PBE0 gives Sr23HgZr4O32 [Cmmm] (ISPIN = 1) a cell volume per atom of 17.2 A^3/atom. Experimentally, Mg2SiO4 (Imma) has a volume of 9.63 Å³/atom (diffraction). HSE06 predicts that wadsleyite (Mg2SiO4) [Imma] has a cell volume per atom of 9.6 A^3/atom. HSE06+D3 predicts that WSeS [P-6m2] has a cell volume per atom of 17.8 A^3/atom. r²SCAN gives Sr3IrO6 [P21/c] a cell volume per atom of 14.7 A^3/atom. optB86b-vdW gives Li5AlTe4 [Pmmn] a cell volume per atom of 26.7 A^3/atom. r²SCAN gives LaPt [Pnma] a cell volume per atom of 25.2 A^3/atom. r²SCAN gives BaCaZn [P4/nmm] a cell volume per atom of 36.2 A^3/atom. r²SCAN predicts that Sc2OsGa [Fm-3m] has a cell volume per atom of 17.3 A^3/atom. r²SCAN gives Be3B7N7Te3 [P-1] a cell volume per atom of 13.9 A^3/atom. r²SCAN gives Ag3Nb4S8 [P63mc] a cell volume per atom of 19.3 A^3/atom. HSE06 gives Cu2MoO5 [C2/m] a cell volume per atom of 13.8 A^3/atom. HSE06+D3 gives Hg3(BF4)2F4 [P63] a cell volume per atom of 13.7 A^3/atom. As measured, Si3N4 (P63/m) has a volume of 10.40 Å³/atom (295 K, diffraction). GGA-PBEsol predicts that Si3N4 [C2/m] has a cell volume per atom of 11.2 A^3/atom. r²SCAN gives KNa7 [Fm-3m] a cell volume per atom of 41.8 A^3/atom. r²SCAN predicts that Ta49Ni11Si12 [P422] has a cell volume per atom of 15.9 A^3/atom. r²SCAN predicts that antiperovskite La3AlN [Pm-3m] has a cell volume per atom of 26.5 A^3/atom.